HISS predicts that MoRu4Ni3 (Pmm2, orthorhombic) has a DOS near EF (about ±0.4 eV) of 0.669 states/eV per atom.
r²SCAN+SOC gives the neutral H_{i} defect in Nb2Ti3C5 (C2/m, monoclinic) (30 atoms per supercell) a DOS near EF (about ±0.4 eV) of 0.281 states/eV per atom.
MS1 gives the Hf_{La} defect in La2Cu2O5 (P42/m, tetragonal) (site fraction 1/8) a DOS near EF (about ±0.4 eV) of 0.345 states/eV per atom.
HSE06 predicts that the Al_{Si} defect (site 3 of 3) in Co2Ni3Si10 (I4/mmm, tetragonal) (x_Al = 5%) (remark: doubtful) has a DOS near EF (about ±0.4 eV) of 0.165 states/eV per atom.
PBEsol gives the neutral V_{Sc} defect (8-fold site) in Sc4AgZnGa2 (R-3m, rhombohedral) (32 atoms per supercell) a DOS near EF (about ±0.4 eV) of 0.735 states/eV per atom.
rMS-RPBEl gives D019 Fe3Ga a DOS near EF (about ±0.4 eV) of 0.640 states/eV per atom, a spin polarization ratio near the Fermi energy of -24.68 % and a highest spin magnetic moment among all atomic sites of 2.295 μ_B. Experiment gives Fe3Ga (Fm-3m) an ordered moment of 2.5 μB (for Fe).
optPBE-vdW gives the Cd_{Ti} defect in Ti2Ag (I4/mmm, tetragonal) (site fraction 1/18) a DOS near EF (about ±0.4 eV) of 0.847 states/eV per atom.
r²SCAN+SOC gives Ag6Cu (Immm, orthorhombic) a DOS near EF (about ±0.4 eV) of 0.254 states/eV per atom.
r²SCAN+SOC predicts that a neutral Pd-on-Ge antisite in Pd4Ge (Cmmm) (30-atom cell) has a DOS near EF (about ±0.4 eV) of 0.606 states/eV per atom.
PBEsol predicts that Ta substituting for Nb in Hf3NbMo2N6 (R3) (1 in 4) has a DOS near EF (about ±0.4 eV) of 0.265 states/eV per atom.
r2SCAN predicts that a neutral Zn vacancy in Pt9Zn2In (P4/mmm) (24-atom cell) has a DOS near EF (about ±0.4 eV) of 0.760 states/eV per atom.
r2SCAN predicts that the neutral V_{Si} defect (site 1 of 3) in Sr2Pt3PdSi4 (P-4m2, tetragonal) (30 atoms per supercell) has a DOS near EF (about ±0.4 eV) of 0.492 states/eV per atom.
PBEsol predicts that the Cl_{O} defect (site 2 of 4) in mcbirneyite (Cu3V2O8) (site fraction 1/16) has a DOS near EF (about ±0.4 eV) of 0.279 states/eV per atom, a spin polarization ratio near the Fermi energy of -19.30 % and a highest spin magnetic moment among all atomic sites of 0.408 μ_B.
r²SCAN+SOC gives the neutral V_{Rh} defect in RhPd3 (Pm-3m, cubic) (32 atoms per supercell) a DOS near EF (about ±0.4 eV) of 1.648 states/eV per atom.
r2SCAN predicts that the B_{C} defect (next to 4 Nb and 2 V) in Nb4VC5 (C2/m, monoclinic) (site fraction 1/15) has a DOS near EF (about ±0.4 eV) of 0.395 states/eV per atom.
rVV10 gives Mo substituting for W in TiW2NbSe8 (P-6m2) (1 in 8) a DOS near EF (about ±0.4 eV) of 0.397 states/eV per atom.
r2SCAN predicts that the As_{In} defect in rocksalt InTe (x_As = 3.7%) (remark: doubtful) has a DOS near EF (about ±0.4 eV) of 0.455 states/eV per atom.
LDA gives the Sn_{Ge} defect (site 1 of 3) in Sc2Pt3IrGe4 (C222, orthorhombic) (site fraction 1/12) a DOS near EF (about ±0.4 eV) of 0.456 states/eV per atom.
HSE06 gives the Ni_{Au} defect in TiAu4Zn3 (P4/mmm, tetragonal) (site fraction 1/16) a DOS near EF (about ±0.4 eV) of 0.375 states/eV per atom.
r2SCAN predicts that Li substituting for Ge in A15 Nb3Ge (Pm-3n) (1 in 8) has a DOS near EF (about ±0.4 eV) of 1.054 states/eV per atom.
r2SCAN gives the neutral C_{i} defect in Sc3O (P63/mcm, hexagonal) (24 atoms per supercell) a DOS near EF (about ±0.4 eV) of 0.963 states/eV per atom.
r2SCAN gives the neutral V_{Ca} defect (13-fold site) in Ca3Pd2Ag (P4/mmm, tetragonal) (24 atoms per supercell) a DOS near EF (about ±0.4 eV) of 0.358 states/eV per atom.
r2SCAN gives the Ge_{Sn} defect in Au3In3Sn (R-3, rhombohedral) (site fraction 1/4) a DOS near EF (about ±0.4 eV) of 0.369 states/eV per atom.
PBEsol gives Pt3PdCoNiSi6 (Pm, monoclinic) a DOS near EF (about ±0.4 eV) of 0.166 states/eV per atom, a Voigt–Reuss–Hill shear modulus of 74.26 GPa, a modulus of elasticity (Hill average) of 198.0 GPa, a highest Γ-point phonon frequency of the simulation cell of 410.3 cm^-1, a νH of 0.333 and a longitudinal wave velocity of the polycrystalline aggregate of 5.385 km s⁻¹.
SCAN predicts that Ba3Sc2HfO9 (P-3m1, trigonal) has a DOS near EF (about ±0.4 eV) of 0.810 states/eV per atom.
PBEsol gives the In_{Sc} defect (next to 3 Sb, 2 Sc and 3 Te) in Sc10Sb3Te3 (P-62m, hexagonal) (site fraction 1/20) a DOS near EF (about ±0.4 eV) of 0.786 states/eV per atom.
HSE06 gives Ag substituting for Ir (14-fold site) in Sc2Ir5P2 (P4/mmm) (1 in 20) a DOS near EF (about ±0.4 eV) of 0.201 states/eV per atom.
r²SCAN+SOC gives the neutral Al_{Au} defect (8-fold site) in Ca2Au3Zn4Al (P-4m2, tetragonal) (30 atoms per supercell) a DOS near EF (about ±0.4 eV) of 0.399 states/eV per atom.
PBEsol predicts that Nb8Cu (Fmmm, orthorhombic) has a DOS near EF (about ±0.4 eV) of 1.035 states/eV per atom.
r²SCAN+D3(BJ) gives TiMoSe4 (C2/m, monoclinic) a DOS near EF (about ±0.4 eV) of 0.547 states/eV per atom.
optB88-vdW predicts that Sb substituting for Si (8-fold site) in Sc2Pt4AlSi3 (P-4m2) (1 in 12) has a DOS near EF (about ±0.4 eV) of 0.529 states/eV per atom.
vdW-DF2 gives layered perovskite Sr2RuO4 (I4/mmm, tetragonal) a DOS near EF (about ±0.4 eV) of 0.483 states/eV per atom.